Simulation summary

| formula | space group | system | functional | remark | calculated band gap E_g [eV] | experimental value |
|---|---|---|---|---|---|---|
| Be5ZnO6 | Cm | - | PBE+D3(BJ) | - | 4.14 | - |
| Mg2SnZnO4 | I4mm | (110) slab, 10.9 Å thick film | PBE | - | 1.74 | - |
| ordered Si0.25Ge0.75 | Imm2 | (010) slab, hydrogen-terminated film, 6.5 Å thick | LDA | - | 0.82 | - |
| ordered MgS0.5Se0.5 | P3m1 | - | HSEsol | - | 3.53 | - |
| HfZrTi2N4 | R-3m | - | PBEsol | - | 0.00 | - |
| SiGe | P-3m1 | (11-20) surface, 9.9 Å film, hydrogen-capped | HSEsol | - | 1.71 | Si0.5Ge0.5 (alloy, amorphous): optical gap = 1.45 eV (film, hydrogenated a-Si,Ge:H, about 50 at.% Ge, glow discharge, Tauc plot) |
| wurtzite AlN | P63mc | (10-10) surface, 5.4 Å film | PBE+D3(BJ) | - | 2.62 | bulk AlN (wurtzite, P63mc): band gap = 6.0 eV (300 K) |
| SrNi2Ge2 | I4/mmm | - | r2SCAN+rVV10 | - | 0.00 | band gap = 0 eV (ThCr2Si2 type, a metal, no gap) |
| arsenopyrite-type RuSbTe | P21/c | (001) surface, 6.1 Å film | LDA | doubtful: the gap is so narrow that the bands may be crossed or inverted | 0.02 | bulk RuSbTe (P21/c): band gap = 0.5 eV (thermal gap, from data above 500 K, resistivity vs temperature) |
| PtS2 (platinum(IV) sulfide) | P-3m1 | two-dimensional crystal, 1-layer | HSE03 | - | 2.51 | PtS2 (1T layered, P-3m1): band gap = 1.03 eV (few layers, film, 3.8 nm, 77 K, STS) |
| Pt2Pd2Se4TeS3 | - | two-dimensional crystal | r²SCAN | - | 1.52 | - |
| In5GaSe6 | - | two-dimensional crystal | PBE | - | 1.41 | - |
| beta-sodium disulfide | P63/mmc | (11-20) slab, 6.8 Å thick film | HSE06@PBE | - | 2.32 | - |
| ZrNCl | R-3m | sheet, 2 layers | HSEsol | - | 2.81 | bulk ZrNCl (R-3m): band gap = 2.5 eV |
| ordered Bi2S1.5Te1.5 | C2/m | two-dimensional crystal, 2 monolayers | HSE06 | - | 0.45 | bulk Bi2S1.5Te1.5 (alloy, R-3m): band gap = 0.2 eV (ARPES at 10-80 K) |
| TaAs | I41md | - | optB88-vdW | - | 0.00 | - |
| SnPtS2Se2 | P2/m | two-dimensional crystal, 2 monolayers | PBE+D3(BJ) | - | 0.94 | - |
| anti-litharge copper iodide | - | - | PBE+D3(BJ) | - | 1.49 | CuI (sphalerite, F-43m): band gap = 2.95 eV (298 K, direct) |
| Mg3ZnGe2Si2N8 | P1 | - | PBEsol | - | 3.12 | - |
| ordered In0.5Ga0.5N | Pmn21 | - | HSE06 | - | 1.57 | In0.5Ga0.5N (alloy, wurtzite, P63mc): band gap = 1.75 eV (film, 295 K, optical absorption) |
| CaMnSn | P4/nmm | (100) surface, 4.4 Å film | PBEsol | not the ground state | 0.00 | - |
| SrCaO2 | P-6m2 | (11-20) surface, 6.8 Å film | HSE06+D3(BJ) | - | 1.81 | - |
| Ta3SeS3 | Cm | - | r²SCAN | - | 0.00 | - |
| Ag2Se (silver(I) selenide) | P212121 | - | HSE03 | doubtful: the step to a band edge, which was taken from another method's bands, may not hold here | 0.00 | band gap = 0.2 eV (polycrystal) |
| Ag3Au | - | (111)-oriented slab, thickness ~9 Å, Sb replacing the outermost Au atoms | PBEsol | - | 0.00 | - |
| B1 zinc(II) oxide | - | (001) slab, 8.5 Å thick film | HSEsol | - | 2.40 | bulk ZnO (wurtzite, P63mc): band gap = 3.2 eV |
| Sn2STe | Cm | (010) surface, 8.5 Å film | HSE06@PBE | - | 1.09 | - |
| dhcp potassium metal | P63/mmc | (10-10) slab, 4.1 Å thick film | r²SCAN | - | 0.00 | bulk K (Im-3m): band gap = 0 eV (a metal, no gap) |
| Mn2NiPd3Ge3 | Amm2 | - | r²SCAN | - | 0.00 | - |
| vanadium dioxide(B) | - | - | r²SCAN | - | 0.00 | band gap = 0.6 eV (give or take 0.1, in a phase that strain holds, at an unstated temperature, by infrared spectroscopy and ellipsometry, on a twinned crystal) |
| SnBiSbTe4 | R-3m | two-dimensional crystal, 2 monolayers | r2SCAN+rVV10 | - | 0.61 | - |
| Al3GaN4 | P-43m | - | rSCAN | - | 4.04 | Al0.75Ga0.25N (alloy, wurtzite, P63mc): band gap = 5.25 eV (film, 300 K, deep-UV photoluminescence) |